Relaxed structures from a DFT study of Ir on Si's site in ZrSiO4 (I41/amd)

They can include metastable forms and reference structures, such as a clean host or a free molecule. Learned potentials proposed many of the starting structures, and made any amorphous part.

A periodic cell (IrO64Si15Zr16, charge +1, net moment 2 μB), relaxed in HSE06:
96
Lattice="6.6226 -6.6226 5.988 6.6226 6.6226 5.988 -6.6226 -6.6226 5.988" pbc="T T T"
O -1.204 -1.598 2.652
O 1.205 -1.598 2.653
Si 0 -1.633 3.746
Zr 3.385 1.655 3.777
O 3.308 -2.862 4.158
O 3.32 -0.428 4.173
O 0 -2.871 4.799
O -0.001 -0.442 4.855
Zr 0.001 -4.968 5.24
Si 3.315 -1.652 5.24
O -4.527 -4.967 5.627
O 4.527 -4.968 5.627
O -2.097 -4.967 5.68
O 2.098 -4.968 5.68
O 2.122 1.656 5.729
O 4.554 1.656 5.674
O 2.106 -1.66 6.321
O 4.54 -1.648 6.307
Si -3.334 -4.968 6.734
Si 3.334 -4.968 6.734
Zr 0 -1.68 6.723
Zr 6.623 -1.582 6.702
Zr 6.623 4.894 6.703
Si 3.348 1.655 6.772
O 6.625 -6.191 6.902
O 6.619 -3.741 6.901
O 0 -6.179 7.14
O 0 -3.756 7.14
O 6.623 0.448 7.17
O 6.623 2.864 7.171
O -3.368 -6.172 7.827
O 3.369 -6.172 7.827
O -3.37 -3.763 7.828
O 3.37 -3.763 7.827
O 3.358 0.434 7.836
O 3.359 2.876 7.837
Zr -3.316 -8.273 8.235
Zr 3.317 -8.273 8.233
Si 0.001 -4.967 8.213
Ir 6.624 -4.965 8.234
Zr 3.317 -1.662 8.234
Si 6.623 1.656 8.254
O -1.22 -8.232 8.631
O 1.221 -8.232 8.631
O -1.22 -1.703 8.631
O 1.221 -1.702 8.632
O 5.418 -1.713 8.64
O 7.827 -1.714 8.64
O -1.208 -4.967 9.297
O 1.208 -4.967 9.297
O 5.412 1.655 9.327
O 7.834 1.655 9.327
O 5.398 -4.969 9.566
O 7.848 -4.977 9.566
Si 0 -8.242 9.696
Si 0 -1.692 9.697
Si 6.623 -1.679 9.733
Zr 3.335 1.655 9.745
Zr 9.911 1.655 9.746
Zr 3.238 -4.967 9.764
O 3.315 -9.484 10.146
O 3.315 -0.45 10.146
O 9.931 -0.451 10.146
O 3.304 -7.051 10.161
O 3.303 -2.884 10.161
O 9.942 -2.884 10.161
O 0.001 -9.468 10.738
O 0 -0.466 10.739
O 0 -7.036 10.793
O 0.001 -2.898 10.794
O 6.624 -2.873 10.839
O 6.623 -0.443 10.788
Zr 0 -11.589 11.074
Si 3.308 -8.275 11.228
Zr 0 -4.967 11.228
Si 3.308 -1.66 11.228
Si 9.938 -1.66 11.228
Zr 6.623 -4.968 11.381
O 2.069 -4.967 11.662
O 4.501 -4.967 11.717
O 2.083 -8.271 12.295
O 4.517 -8.283 12.31
O 2.084 -1.664 12.295
O 4.517 -1.653 12.309
O 8.729 -1.653 12.309
O 11.163 -1.664 12.295
Zr 6.623 -1.633 12.71
Si 3.276 -4.967 12.759
O 6.623 -6.197 13.177
O 6.623 -3.737 13.177
O 3.265 -6.188 13.824
O 3.265 -3.747 13.825
Zr 3.306 -8.284 14.222
Si 6.623 -4.967 14.222
O 5.393 -4.967 15.267
O 7.853 -4.967 15.267

A periodic cell (IrO64Si15Zr16, charge -3), relaxed in HSE06 with forces of up to 0.19 eV/Å left:
96
Lattice="6.6226 -6.6226 5.988 6.6226 6.6226 5.988 -6.6226 -6.6226 5.988" pbc="T T T"
O 1.164 -1.21 2.639
O -1.248 -1.685 2.67
Si -0.039 -1.558 3.721
Zr 3.323 1.668 3.806
O 3.196 -2.811 4.102
O 3.395 -0.426 4.176
O 0.078 -2.832 4.732
O -0.07 -0.432 4.872
Zr -0.018 -4.956 5.216
Si 3.325 -1.649 5.228
O 4.405 -4.709 5.549
O -4.458 -4.945 5.555
O 2.046 -4.978 5.679
O -2.087 -4.946 5.662
O 2.118 1.669 5.746
O 4.557 1.669 5.692
O 4.537 -1.715 6.303
O 2.11 -1.622 6.293
Zr 6.599 5.096 6.648
O 5.744 -6.346 6.669
Si -3.336 -4.985 6.736
Si 3.305 -4.94 6.724
Zr 6.64 -1.87 6.748
Zr 0.016 -1.641 6.715
Si 3.343 1.653 6.771
O 6.71 -3.887 7.092
O -0.008 -3.757 7.12
O -0.008 -6.191 7.15
O 6.622 0.395 7.165
O 6.656 2.872 7.17
O -3.115 -6.215 7.778
O 3.297 -6.19 7.764
O -3.304 -3.751 7.791
O 3.303 -3.74 7.81
O 3.37 0.414 7.82
Ir 7.143 -5.752 7.916
O 3.331 2.862 7.851
Zr 3.323 -8.271 8.215
Zr -3.278 -8.243 8.22
Si 0.017 -4.967 8.227
Zr 3.338 -1.682 8.228
Si 6.624 1.634 8.207
O 1.249 -1.76 8.578
O -1.191 -1.685 8.64
O -1.211 -8.296 8.651
O 1.221 -8.283 8.651
O 5.425 -1.721 8.653
O 7.86 -1.687 8.661
O 1.227 -4.972 9.292
O -1.19 -4.948 9.305
O 7.828 1.636 9.312
O 5.414 1.655 9.305
O 7.999 -4.958 9.502
O 5.334 -4.874 9.542
Si 0.007 -8.284 9.732
Si 0.061 -1.723 9.677
Si 6.639 -1.663 9.725
Zr 3.306 1.658 9.729
Zr 9.92 1.678 9.742
Zr 3.438 -4.968 9.767
O 3.324 -9.487 10.142
O 9.929 -2.852 10.121
O 3.342 -0.456 10.15
O 3.317 -7.074 10.155
O 3.295 -2.866 10.16
O 9.964 -0.432 10.189
O 0.214 -0.479 10.665
O -0.009 -9.513 10.778
O 0.006 -7.077 10.797
O 0.021 -2.903 10.776
O 6.66 -2.826 10.843
O 6.614 -0.423 10.774
Zr 6.592 -4.931 11.147
Si 3.316 -8.287 11.224
Zr 0.03 -4.993 11.228
Si 3.326 -1.663 11.232
Si 9.923 -1.674 11.226
Zr -0.02 -11.651 11.299
O 2.086 -4.986 11.674
O 4.523 -4.977 11.795
O 2.106 -8.302 12.302
O 4.531 -8.291 12.3
O 11.103 -1.844 12.295
O 2.144 -1.679 12.335
O 4.556 -1.686 12.292
O 8.699 -1.649 12.291
Zr 6.634 -1.666 12.728
Si 3.268 -4.978 12.775
O 6.639 -6.218 13.172
O 6.612 -3.743 13.154
O 3.253 -6.206 13.836
O 3.243 -3.746 13.833
Zr 3.325 -8.302 14.223
Si 6.62 -4.978 14.214
O 5.377 -4.996 15.256
O 7.858 -4.957 15.251

A periodic cell (IrO64Si15Zr16, charge +2, net moment 3 μB), relaxed in HSE06 with forces of up to 0.39 eV/Å left:
96
Lattice="6.6226 -6.6226 5.988 6.6226 6.6226 5.988 -6.6226 -6.6226 5.988" pbc="T T T"
O 0.468 0.407 0.995
O -1.198 -1.541 2.625
O 1.212 -1.678 2.655
Si -0.002 -1.635 3.733
Zr 3.293 1.656 3.72
O 3.36 -2.894 4.152
O 3.282 -0.445 4.15
O -0.011 -2.869 4.793
O -0.014 -0.421 4.82
Zr 0.015 -4.966 5.242
Si 3.308 -1.671 5.227
O -4.428 -4.967 5.537
O 2.37 -4.966 5.602
O 2.038 1.656 5.642
O 4.471 1.656 5.619
O -2.036 -4.967 5.676
O 2.086 -1.664 6.3
O 4.525 -1.688 6.312
O 4.974 -4.966 6.431
Si -3.286 -4.967 6.709
Zr -0.009 -1.665 6.723
Zr 6.625 -1.567 6.702
Si 3.261 1.656 6.711
Zr 6.625 4.879 6.704
Si 3.376 -4.966 6.863
O 7.091 -3.717 6.982
O 0.034 -6.172 7.123
O 0.034 -3.761 7.123
O 6.567 0.45 7.152
O 6.567 2.862 7.152
O -3.372 -6.17 7.799
O -3.372 -3.763 7.799
O 3.309 0.44 7.786
O 3.309 2.872 7.785
O 3.186 -6.187 7.898
O 3.187 -3.746 7.899
Ir 6.359 -4.966 8.065
Zr -3.32 -8.266 8.216
Zr 3.288 -8.276 8.235
Si -0.053 -4.966 8.203
Zr 3.288 -1.657 8.233
Si 6.591 1.656 8.232
O 1.197 -8.287 8.64
O -1.233 -8.237 8.629
O 5.425 -1.771 8.613
O -1.233 -1.696 8.629
O 1.197 -1.646 8.64
O 7.835 -1.632 8.644
O -1.29 -4.966 9.256
O 1.1 -4.967 9.342
O 7.665 -4.966 9.348
O 5.406 1.656 9.323
O 7.812 1.656 9.303
O 5.219 -4.971 9.436
Zr 9.859 1.657 9.62
Si -0.024 -8.269 9.707
Si -0.024 -1.664 9.707
Si 6.621 -1.676 9.722
Zr 3.354 1.656 9.678
Zr 3.104 -4.966 9.802
O 3.333 -9.49 10.122
O 9.905 -2.866 10.138
O 3.334 -0.443 10.121
O 9.983 -0.416 10.141
O 3.282 -7.057 10.168
O 3.282 -2.875 10.167
O -0.031 -9.492 10.775
O -0.034 -7.052 10.793
O -0.034 -2.88 10.793
O 6.608 -2.89 10.807
O -0.032 -0.442 10.775
O 6.611 -0.441 10.781
Zr 0.164 -11.589 11.089
Si 3.308 -8.286 11.218
Zr -0.091 -4.966 11.207
Si 3.308 -1.647 11.218
Si 9.93 -1.639 11.215
Zr 6.546 -4.967 11.326
O 1.995 -4.966 11.673
O 4.449 -4.966 11.671
O 2.082 -8.263 12.283
O 4.516 -8.299 12.301
O 2.082 -1.669 12.283
O 4.516 -1.633 12.302
O 8.709 -1.647 12.288
O 11.146 -1.622 12.3
Si 3.234 -4.966 12.719
Zr 6.614 -1.646 12.71
O 6.536 -6.184 13.164
O 6.536 -3.749 13.164
O 3.25 -6.183 13.789
O 3.249 -3.75 13.789
Zr 3.303 -8.289 14.205
Si 6.549 -4.967 14.229
O 7.826 -4.967 15.233
O 5.374 -4.966 15.373

A periodic cell (IrO64Si15Zr16, charge +3, net moment 2 μB), relaxed in DD-RSH-CAM with forces of up to 0.13 eV/Å left:
96
Lattice="6.6226 -6.6226 5.988 6.6226 6.6226 5.988 -6.6226 -6.6226 5.988" pbc="T T T"
O 0.409 0.333 1.127
O -1.197 -1.574 2.633
O 1.207 -1.706 2.664
Si -0.003 -1.645 3.734
Zr 3.379 1.656 3.732
O 3.357 -2.883 4.14
O 3.287 -0.447 4.153
O -0.021 -2.855 4.812
O -0.002 -0.399 4.784
Zr -0.028 -4.967 5.245
Si 3.306 -1.673 5.224
O -4.479 -4.967 5.596
O 2.449 -4.967 5.594
O 2.061 1.656 5.639
O 4.486 1.656 5.633
O -2.075 -4.967 5.668
O 2.092 -1.665 6.299
O 4.517 -1.683 6.307
O 5.022 -4.966 6.475
Si -3.298 -4.967 6.724
Zr -0.01 -1.674 6.727
Zr 6.615 -1.517 6.707
Si 3.273 1.656 6.716
Zr 6.615 4.829 6.707
Si 3.402 -4.967 6.873
O 0.025 -6.161 7.12
O 0.026 -3.773 7.12
O 7.033 -3.643 7.115
O 6.576 0.469 7.154
O 6.576 2.842 7.154
O -3.357 -6.161 7.814
O -3.357 -3.772 7.813
O 3.306 0.451 7.793
O 3.306 2.86 7.793
O 3.216 -6.181 7.902
O 3.216 -3.752 7.902
Ir 6.361 -4.966 8.021
Zr -3.317 -8.273 8.221
Zr 3.284 -8.284 8.236
Si -0.037 -4.967 8.199
Zr 3.284 -1.65 8.236
Si 6.587 1.656 8.244
O -1.219 -8.251 8.633
O 1.189 -8.284 8.639
O -1.219 -1.683 8.633
O 5.426 -1.738 8.621
O 1.189 -1.65 8.639
O 7.83 -1.605 8.653
O -1.253 -4.967 9.266
O 1.109 -4.967 9.333
O 5.246 -4.969 9.324
O 7.683 -4.966 9.315
O 5.402 1.656 9.324
O 7.792 1.656 9.319
Zr 9.841 1.656 9.601
Si -0.019 -8.277 9.711
Si -0.019 -1.657 9.711
Si 6.62 -1.667 9.722
Zr 3.349 1.656 9.686
Zr 3.09 -4.967 9.784
O 3.314 -9.49 10.132
O 9.91 -2.864 10.141
O 3.314 -0.443 10.132
O 9.98 -0.428 10.128
O 3.276 -7.066 10.168
O 3.276 -2.867 10.168
O -0.012 -9.495 10.784
O -0.03 -7.058 10.791
O -0.03 -2.876 10.791
O 6.62 -2.912 10.772
O 6.601 -0.456 10.8
O -0.012 -0.439 10.784
Zr 0.153 -11.59 11.051
Si 3.299 -8.286 11.222
Zr -0.071 -4.967 11.209
Si 3.299 -1.647 11.223
Si 9.928 -1.638 11.212
Zr 6.573 -4.967 11.374
O 4.461 -4.967 11.622
O 2.017 -4.967 11.661
O 2.081 -8.274 12.29
O 4.508 -8.293 12.3
O 2.081 -1.659 12.291
O 4.508 -1.64 12.3
O 8.714 -1.646 12.286
O 11.14 -1.627 12.296
Si 3.261 -4.967 12.695
Zr 6.612 -1.637 12.715
O 6.546 -6.173 13.161
O 6.546 -3.761 13.161
O 3.267 -6.171 13.77
O 3.266 -3.763 13.77
Zr 3.306 -8.283 14.209
Si 6.551 -4.967 14.227
O 7.816 -4.967 15.235
O 5.388 -4.967 15.369

A periodic cell (IrO64Si15Zr16, charge +2, net moment 1 μB), relaxed in DD-RSH-CAM with forces of up to 0.13 eV/Å left:
96
Lattice="6.6226 -6.6226 5.988 6.6226 6.6226 5.988 -6.6226 -6.6226 5.988" pbc="T T T"
O 0.333 0.274 1.145
O -1.2 -1.614 2.642
O 1.215 -1.741 2.674
Si 0 -1.666 3.735
Zr 3.316 1.656 3.724
O 3.367 -2.89 4.149
O 3.283 -0.454 4.147
O -0.022 -2.877 4.813
O -0.001 -0.445 4.806
Si 3.308 -1.673 5.222
Zr -0.028 -4.967 5.253
O -4.498 -4.966 5.599
O 2.418 -4.966 5.604
O 2.06 1.656 5.633
O 4.479 1.656 5.624
O -2.091 -4.966 5.665
O 2.098 -1.675 6.298
O 4.519 -1.669 6.304
O 5.005 -4.965 6.384
Si -3.315 -4.966 6.721
Zr -0.011 -1.666 6.717
Zr 6.616 -1.525 6.703
Si 3.271 1.656 6.71
Zr 6.616 4.838 6.704
Si 3.424 -4.966 6.852
O 0.018 -6.162 7.125
O 0.019 -3.772 7.124
O 6.956 -3.581 7.139
O 6.573 0.471 7.147
O 6.573 2.842 7.148
O -3.366 -6.165 7.806
O -3.367 -3.768 7.806
O 3.3 0.452 7.788
O 3.301 2.861 7.788
O 3.256 -6.18 7.892
O 3.256 -3.753 7.892
Ir 6.371 -4.967 8.013
Zr -3.324 -8.272 8.22
Zr 3.291 -8.281 8.232
Si -0.038 -4.967 8.207
Zr 3.291 -1.652 8.233
Si 6.581 1.656 8.239
O -1.222 -8.253 8.627
O 1.192 -8.278 8.631
O -1.222 -1.682 8.627
O 1.192 -1.656 8.63
O 5.422 -1.696 8.63
O 7.838 -1.568 8.663
O -1.262 -4.966 9.265
O 1.125 -4.967 9.324
O 7.67 -4.968 9.336
O 5.393 1.656 9.317
O 7.789 1.656 9.313
O 5.3 -4.968 9.442
Zr 9.841 1.656 9.611
Si -0.017 -8.277 9.701
Si -0.017 -1.658 9.7
Si 6.622 -1.645 9.723
Zr 3.333 1.656 9.684
Zr 3.15 -4.966 9.78
O 3.304 -9.494 10.132
O 9.905 -2.856 10.135
O 3.304 -0.439 10.133
O 9.99 -0.42 10.137
O 3.28 -7.073 10.161
O 3.28 -2.86 10.161
O -0.007 -9.494 10.766
O -0.029 -7.059 10.781
O -0.029 -2.875 10.782
O 6.622 -2.866 10.794
O -0.007 -0.441 10.764
O 6.6 -0.433 10.801
Zr 0.126 -11.591 11.06
Si 3.297 -8.287 11.22
Zr -0.071 -4.967 11.194
Si 3.297 -1.645 11.219
Si 9.931 -1.637 11.211
Zr 6.562 -4.967 11.303
O 4.451 -4.966 11.648
O 2.017 -4.967 11.654
O 2.082 -8.263 12.287
O 4.503 -8.299 12.298
O 2.083 -1.67 12.287
O 4.503 -1.635 12.298
O 8.72 -1.635 12.286
O 11.142 -1.641 12.292
Si 3.246 -4.967 12.703
Zr 6.612 -1.645 12.706
O 6.547 -6.177 13.147
O 6.547 -3.757 13.147
O 3.252 -6.171 13.778
O 3.252 -3.762 13.778
Zr 3.298 -8.284 14.207
Si 6.551 -4.967 14.207
O 7.808 -4.967 15.229
O 5.382 -4.967 15.349

A periodic cell (IrO64Si15Zr16, charge +1), relaxed in DD-RSH-CAM:
96
Lattice="6.6226 -6.6226 5.988 6.6226 6.6226 5.988 -6.6226 -6.6226 5.988" pbc="T T T"
O -1.2 -1.616 2.658
O 1.201 -1.615 2.658
Si 0 -1.644 3.745
Zr 3.394 1.655 3.774
O 3.31 -2.857 4.162
O 3.327 -0.439 4.169
O 0 -2.865 4.807
O 0 -0.447 4.839
Zr 0 -4.968 5.24
Si 3.316 -1.651 5.24
O -4.521 -4.968 5.643
O 4.521 -4.967 5.642
O -2.103 -4.967 5.672
O 2.104 -4.967 5.672
O 2.124 1.655 5.709
O 4.545 1.656 5.676
O 2.111 -1.658 6.318
O 4.529 -1.641 6.311
Si -3.323 -4.968 6.734
Si 3.323 -4.968 6.734
Zr 0 -1.675 6.726
Zr 6.623 -1.574 6.705
Zr 6.623 4.886 6.706
Si 3.336 1.655 6.763
O 6.622 -6.222 6.949
O 6.623 -3.71 6.949
O 0 -6.173 7.145
O 0 -3.762 7.144
O 6.623 0.458 7.168
O 6.623 2.854 7.169
O -3.349 -6.168 7.822
O 3.351 -6.168 7.822
O -3.352 -3.767 7.822
O 3.352 -3.767 7.822
O 3.343 0.445 7.832
O 3.343 2.865 7.833
Zr -3.312 -8.277 8.234
Zr 3.313 -8.277 8.234
Si 0 -4.967 8.214
Ir 6.624 -4.966 8.235
Zr 3.313 -1.658 8.234
Si 6.623 1.656 8.253
O -1.209 -8.248 8.635
O 1.21 -8.248 8.635
O -1.209 -1.687 8.635
O 1.21 -1.687 8.635
O 5.422 -1.696 8.646
O 7.823 -1.696 8.645
O -1.197 -4.967 9.299
O 1.198 -4.967 9.299
O 5.418 1.655 9.323
O 7.828 1.655 9.323
O 5.366 -4.971 9.518
O 7.881 -4.972 9.518
Si 0 -8.254 9.704
Si 0 -1.681 9.705
Si 6.623 -1.668 9.733
Zr 3.331 1.655 9.742
Zr 9.915 1.655 9.742
Zr 3.23 -4.968 9.762
O 3.313 -9.48 10.15
O 3.297 -7.062 10.157
O 3.296 -2.873 10.157
O 9.949 -2.873 10.157
O 3.313 -0.455 10.15
O 9.933 -0.455 10.15
O 0 -9.466 10.759
O 0 -7.046 10.791
O 0 -2.889 10.792
O 6.623 -2.868 10.823
O 0 -0.468 10.759
O 6.623 -0.449 10.796
Zr 0 -11.59 11.098
Si 3.307 -8.274 11.228
Zr 0 -4.967 11.228
Si 3.307 -1.661 11.228
Si 9.939 -1.661 11.228
Zr 6.623 -4.968 11.358
O 2.079 -4.967 11.664
O 4.5 -4.967 11.697
O 2.094 -8.263 12.299
O 4.513 -8.281 12.306
O 2.095 -1.671 12.299
O 4.513 -1.655 12.305
O 8.733 -1.655 12.305
O 11.151 -1.671 12.299
Zr 6.623 -1.637 12.714
Si 3.287 -4.968 12.751
O 6.623 -6.181 13.164
O 6.623 -3.754 13.163
O 3.281 -6.177 13.82
O 3.28 -3.758 13.821
Zr 3.31 -8.28 14.222
Si 6.623 -4.967 14.222
O 5.41 -4.967 15.28
O 7.837 -4.967 15.28

A periodic cell (IrO64Si15Zr16, net moment 1 μB), relaxed in DD-RSH-CAM:
96
Lattice="6.6226 -6.6226 5.988 6.6226 6.6226 5.988 -6.6226 -6.6226 5.988" pbc="T T T"
O -1.2 -1.601 2.657
O 1.2 -1.6 2.656
Si 0 -1.639 3.743
Zr 3.34 1.654 3.793
O 3.305 -2.854 4.16
O 3.325 -0.439 4.174
O 0 -2.873 4.795
O 0 -0.475 4.867
Zr 0.001 -4.968 5.24
Si 3.316 -1.653 5.24
O -4.497 -4.967 5.618
O 4.496 -4.967 5.617
O -2.096 -4.967 5.684
O 2.096 -4.967 5.684
O 4.546 1.656 5.679
O 2.135 1.657 5.757
O 2.115 -1.663 6.32
O 4.529 -1.644 6.306
Si -3.328 -4.968 6.738
Si 3.328 -4.968 6.738
Zr 0.001 -1.678 6.721
Zr 6.622 -1.624 6.685
Zr 6.622 4.943 6.689
Si 3.356 1.656 6.783
O 6.62 -6.195 6.861
O 6.62 -3.73 6.857
O 0 -6.171 7.143
O 0 -3.765 7.143
O 6.623 0.451 7.168
O 6.623 2.866 7.171
O -3.362 -6.169 7.824
O 3.364 -6.169 7.823
O -3.367 -3.768 7.825
O 3.368 -3.768 7.824
O 3.365 0.44 7.845
O 3.366 2.87 7.846
Zr -3.32 -8.269 8.235
Zr 3.321 -8.269 8.233
Si 0.001 -4.968 8.223
Ir 6.625 -4.957 8.234
Zr 3.321 -1.666 8.234
Si 6.623 1.657 8.245
O -1.215 -8.225 8.622
O 1.216 -8.224 8.622
O -1.215 -1.709 8.624
O 1.216 -1.709 8.624
O 5.422 -1.708 8.643
O 7.823 -1.709 8.642
O -1.207 -4.967 9.298
O 1.208 -4.967 9.298
O 5.42 1.655 9.325
O 7.826 1.654 9.325
O 5.391 -4.983 9.609
O 7.857 -4.983 9.609
Si 0 -8.233 9.684
Si 0 -1.699 9.686
Si 6.623 -1.673 9.729
Zr 3.332 1.655 9.748
Zr 9.913 1.655 9.749
Zr 3.285 -4.968 9.78
O 3.318 -9.476 10.148
O 3.317 -0.459 10.148
O 9.928 -0.459 10.148
O 3.299 -7.062 10.162
O 3.301 -2.873 10.161
O 9.945 -2.873 10.161
O 0.001 -9.455 10.709
O 0.001 -0.478 10.713
O 0 -7.043 10.789
O 0.001 -2.889 10.79
O 6.623 -2.845 10.845
O 6.623 -0.443 10.785
Zr -0.001 -11.589 11.102
Si 3.308 -8.275 11.228
Zr 0.001 -4.965 11.228
Si 3.308 -1.66 11.228
Si 9.938 -1.66 11.228
Zr 6.624 -4.971 11.354
O 2.078 -4.967 11.666
O 4.489 -4.966 11.745
O 2.095 -8.267 12.294
O 4.508 -8.286 12.309
O 2.095 -1.668 12.295
O 4.509 -1.652 12.307
O 8.736 -1.652 12.307
O 11.151 -1.668 12.294
Zr 6.623 -1.636 12.707
Si 3.267 -4.967 12.77
O 6.623 -6.191 13.177
O 6.623 -3.743 13.175
O 3.258 -6.183 13.832
O 3.257 -3.753 13.833
Zr 3.302 -8.289 14.223
Si 6.623 -4.967 14.222
O 5.399 -4.967 15.267
O 7.847 -4.967 15.268

A periodic cell (IrO64Si15Zr16, charge -1), relaxed in DD-RSH-CAM with forces of up to 0.11 eV/Å left:
96
Lattice="6.6226 -6.6226 5.988 6.6226 6.6226 5.988 -6.6226 -6.6226 5.988" pbc="T T T"
O -1.203 -1.596 2.66
O 1.203 -1.594 2.659
Si 0 -1.635 3.741
Zr 3.292 1.649 3.813
O 3.302 -2.853 4.16
O 3.327 -0.444 4.177
O 0 -2.881 4.786
O 0 -0.502 4.893
Zr 0 -4.97 5.24
Si 3.315 -1.656 5.24
O -4.482 -4.968 5.606
O 4.477 -4.968 5.6
O -2.094 -4.968 5.693
O 2.093 -4.969 5.693
O 4.55 1.656 5.683
O 2.143 1.663 5.8
O 2.118 -1.668 6.322
O 4.527 -1.645 6.303
Si -3.334 -4.97 6.744
Si 3.335 -4.97 6.742
Zr 0 -1.683 6.721
Zr 6.622 -1.654 6.657
Zr 6.622 5.011 6.681
O 6.609 -6.174 6.819
O 6.607 -3.712 6.776
Si 3.374 1.657 6.798
O 0 -6.17 7.139
O 0 -3.768 7.141
O 6.623 0.454 7.168
O 6.623 2.879 7.175
O -3.363 -6.173 7.824
O 3.366 -6.173 7.823
O -3.374 -3.768 7.827
O 3.375 -3.767 7.825
O 3.384 0.437 7.855
O 3.387 2.874 7.858
Zr -3.325 -8.264 8.234
Zr 3.326 -8.264 8.233
Si 0.002 -4.97 8.229
Ir 6.637 -4.893 8.236
Zr 3.327 -1.671 8.234
Si 6.622 1.665 8.239
O -1.218 -8.202 8.606
O 1.219 -8.201 8.606
O -1.218 -1.724 8.618
O 1.218 -1.725 8.618
O 5.42 -1.707 8.639
O 7.825 -1.71 8.638
O -1.21 -4.966 9.297
O 1.215 -4.966 9.296
O 5.422 1.655 9.329
O 7.824 1.655 9.328
Si 0.001 -8.211 9.664
O 5.398 -5.041 9.667
O 7.858 -5.044 9.676
Si 0 -1.711 9.677
Si 6.622 -1.678 9.72
Zr 3.34 -4.973 9.795
Zr 3.332 1.654 9.753
Zr 9.912 1.654 9.752
O 3.319 -9.476 10.149
O 3.318 -0.462 10.149
O 9.926 -0.463 10.147
O 3.297 -7.068 10.165
O 3.308 -2.874 10.162
O 9.939 -2.874 10.162
O 0.002 -9.444 10.657
O 0.001 -0.481 10.681
O 0.001 -7.036 10.781
O 0.001 -2.887 10.791
O 6.623 -2.837 10.847
O 6.623 -0.444 10.776
Zr -0.004 -11.589 11.113
Si 3.308 -8.278 11.229
Zr 0.002 -4.955 11.227
Si 3.308 -1.662 11.227
Si 9.937 -1.662 11.227
Zr 6.624 -4.987 11.343
O 2.076 -4.967 11.668
O 4.483 -4.962 11.784
O 2.095 -8.27 12.291
O 4.505 -8.291 12.311
O 2.097 -1.663 12.294
O 4.508 -1.653 12.304
O 8.737 -1.652 12.304
O 11.148 -1.665 12.293
Zr 6.623 -1.639 12.698
Si 3.251 -4.966 12.783
O 6.623 -6.199 13.187
O 6.623 -3.736 13.182
O 3.241 -6.186 13.841
O 3.239 -3.749 13.844
Zr 3.296 -8.294 14.223
Si 6.623 -4.965 14.222
O 5.391 -4.968 15.259
O 7.854 -4.968 15.26

A periodic cell (IrO64Si15Zr16, charge -3, net moment 2 μB), relaxed in DD-RSH-CAM with forces of up to 0.14 eV/Å left:
96
Lattice="6.6226 -6.6226 5.988 6.6226 6.6226 5.988 -6.6226 -6.6226 5.988" pbc="T T T"
O -1.225 -1.682 2.692
O 1.234 -1.734 2.699
Si 0.002 -1.67 3.737
Zr 3.324 1.67 3.826
O 3.289 -2.83 4.12
O 3.338 -0.439 4.17
O -0.015 -2.884 4.815
O 0.032 -0.494 4.846
Zr -0.015 -4.977 5.232
Si 3.32 -1.654 5.224
O 4.389 -4.742 5.543
O -4.491 -4.968 5.624
O -2.1 -4.974 5.671
O 2.049 -4.976 5.681
O 4.551 1.658 5.693
O 2.136 1.671 5.782
O 2.115 -1.671 6.293
O 4.518 -1.656 6.299
O 5.801 -6.327 6.664
Si -3.323 -4.962 6.743
Si 3.301 -4.946 6.72
Zr 6.633 -1.78 6.681
Zr 0.017 -1.659 6.725
Zr 6.605 5.107 6.71
Si 3.36 1.653 6.79
O 6.608 -3.706 6.953
O -0.006 -6.181 7.145
O -0.006 -3.769 7.149
O 6.633 0.435 7.162
O 6.614 2.86 7.15
O -3.279 -6.18 7.804
O 3.305 -6.187 7.758
O 3.325 -3.758 7.813
O -3.289 -3.741 7.794
O 3.368 0.424 7.836
O 3.35 2.854 7.868
Ir 7.024 -5.615 8.028
Zr -3.318 -8.267 8.223
Zr 3.332 -8.275 8.218
Si 0.024 -4.976 8.235
Zr 3.346 -1.681 8.224
Si 6.615 1.653 8.216
O -1.209 -8.233 8.615
O 1.22 -8.245 8.616
O -1.178 -1.667 8.641
O 1.247 -1.74 8.587
O 5.422 -1.684 8.652
O 7.86 -1.676 8.666
O -1.185 -4.97 9.303
O 1.236 -4.979 9.29
O 5.414 1.647 9.313
O 7.821 1.657 9.31
O 5.38 -5.018 9.486
O 8.001 -4.901 9.571
Si 0.005 -8.237 9.683
Zr 3.451 -4.976 9.748
Si 0.063 -1.699 9.688
Si 6.635 -1.676 9.712
Zr 3.291 1.651 9.745
Zr 9.921 1.68 9.727
O 3.316 -7.083 10.143
O 9.951 -2.842 10.128
O 3.324 -0.458 10.148
O 3.318 -9.49 10.161
O 3.317 -2.863 10.159
O 9.969 -0.434 10.188
O -0.016 -9.466 10.69
O 0.204 -0.472 10.683
O 0.013 -7.05 10.773
O 0.021 -2.894 10.765
O 6.62 -2.842 10.827
O 6.621 -0.449 10.777
Si 3.324 -8.279 11.223
Zr 0.039 -4.96 11.234
Zr 6.631 -4.966 11.163
Si 3.315 -1.658 11.227
Si 9.933 -1.668 11.228
Zr -0.069 -11.586 11.288
O 2.109 -4.975 11.666
O 4.525 -4.977 11.742
O 2.124 -8.277 12.296
O 4.532 -8.27 12.298
O 11.101 -1.821 12.31
O 2.128 -1.65 12.318
O 4.529 -1.659 12.289
O 8.709 -1.658 12.278
Zr 6.623 -1.668 12.706
Si 3.295 -4.978 12.753
O 6.642 -6.197 13.152
O 6.611 -3.747 13.157
O 3.277 -6.191 13.823
O 3.291 -3.761 13.816
Zr 3.321 -8.291 14.222
Si 6.629 -4.974 14.213
O 5.398 -4.996 15.263
O 7.856 -4.954 15.256
